DFT results

| formula | symmetry | system | lab value | theory | remark | volume per atom [Å^3/atom] |
|---|---|---|---|---|---|---|
| Au2In3Sb2 | Fmm2, No. 42 | - | - | DFT-r2SCAN | doubtful: it relaxed to a cell whose proportions differ from the given one's by over 8% | 24.1 |
| CoCu4Hf | F-43m, No. 216 | - | - | DFT-PBEsol | - | 12.6 |
| Al4Ir2Rh | R-3m, No. 166 | - | - | PET-OMat-S (machine-learned potential) | - | 15.1 |
| Co4IrTi | F-43m, No. 216 | [001] axis strained uniaxially by -1.2% | - | PET-OMat-S (machine-learned potential) | - | 12.2 |
| Al4CCl6O | R3m, No. 160 | - | - | DFT (LDA) | - | 23.5 |
| Ge2Zn2SeTe3 | P3m1 | - | - | r²SCAN+rVV10 | - | 31.9 |
| AsNb2P | Cm, No. 8 | [001] axis strained uniaxially by -1.5% | - | SevenNet-0 (machine-learned potential) | - | 17.1 |
| Al4Ga2InN10Sc3 | C2, No. 5 | - | - | PET-MAD-S 1.6 (machine-learned potential) | - | 12.2 |
| DyNiRu | Imma, No. 74 | under biaxial strain of -3.6% in the (100) plane | - | DFT-PBEsol | - | 15.3 |
| Al4Ce2GaSi | Amm2, No. 38 | - | - | DFT-r2SCAN | - | 19.8 |
| C4H7I2NTe2 | Cc, No. 9 | [001] axis strained uniaxially by +1.2% | - | DFT-PBEsol | - | 16.7 |
| Bi2Se3 | R-3m, No. 166 | under 2 GPa | Bi2Se3 (R-3m) at ambient pressure: volume 28.38 Å³/atom (diffraction) | DFT-r2SCAN | - | 26.6 |
| HfZrSe3Te | Pm | - | - | r²SCAN+rVV10 | - | 27.0 |
| Bi2O2Te | I4/mmm, No. 139 | under biaxial strain of +1.6% in the (100) plane | - | DFT-r2SCAN | - | 20.8 |
| As2Ba3BiNa3 | P-62m, No. 189 | under 4.5 GPa | - | BEEF-vdW | - | 29.2 |
| C6H12N2PdS4 | P-1, No. 2 | under biaxial strain of -1% in the (100) plane | - | rVV10 | - | 11.0 |